DFT results

skutterudite rhodium triarsenide was studied in HSEsol, where its lattice constant a equals 8.391 Å. As measured, it has a = 8.443 Å.